Simulation summary

- ordered CdSe0.75Te0.25 (Cm), -1.2% (100) biaxial strain: vdW-DF-cx hole mass (harmonic mean over directions) 0.181 m_e, energy relative to the unstrained cell 1.794 meV/atom, mean in-plane stress, positive in tension -0.835 GPa
- alpha-Ga2O3: HSE onset of strong absorption (10 per μm) 5.608 eV, reflectance at 589 nm 9.734 %, refractive index at 589 nm 1.907, extinction coefficient at 589 nm 0.000, refractive index at 193 nm 2.167, extinction coefficient at 193 nm 0.245; vs measured: Ga2O3 (R-3c): refractive index 2.01 (film, 269 nm, at 633 nm, spectroscopic ellipsometry)
- C1 Mn2 (Pnnm): GGA-PBEsol volume 9.3 Å³ per atom
- MnSn2 (I4/mcm), +2.4% biaxial strain in the (110) plane, other dimensions held: r²SCAN density of states within about 0.2 eV of the Fermi level 0.575 states/eV per atom, spin polarisation near the Fermi level -30.36 %, largest spin moment on one atom 3.798 μB, energy relative to the unstrained cell 9.483 meV/atom, mean in-plane stress, positive in tension 2.796 GPa; vs measured: unstrained MnSn2 (I4/mcm): ordered moment 2.33 μB (for Mn)
- F6 Li2 Mo1 (P312), -1% (0001) biaxial strain: HSE largest spin moment on one atom 1.725 μB
- Cd1 Mg2 Pb1 Se1 Te3 (Pm): HSE calculated band gap 1.77 eV
- Ag3 Au2 Y3 (P-62m), +2% strain applied along the [11-20] axis: GGA-PBEsol density of states within about 0.2 eV of the Fermi level 0.594 states/eV per atom, energy relative to the unstrained cell 2.219 meV/atom, uniaxial stress, positive in tension 1.697 GPa
- InSbS2 (P4/mmm): GAM (remark: doubtful) Poisson's ratio (Hill average) 0.347, transverse speed of sound in a polycrystal 1.742 km/s, elastic Debye temperature 198.4 K
- RhTeBr (C2/m): rMS-RPBEl (remark: doubtful: it includes the strain energy of another functional's geometry) formation energy -0.41 eV per atom
- Pt1 Ta2 Te6 (C2/m), pressure: 1 GPa: HSE06+D3(BJ) density of states within about 0.2 eV of the Fermi level 0.300 states/eV per atom
- AgCu2 (Cmcm): GGA-PBEsol volume 13.2 Å³ per atom
- SrZrO3 (Cmcm), at 7.5 GPa: DFT-LDA calculated smallest direct gap 3.545 eV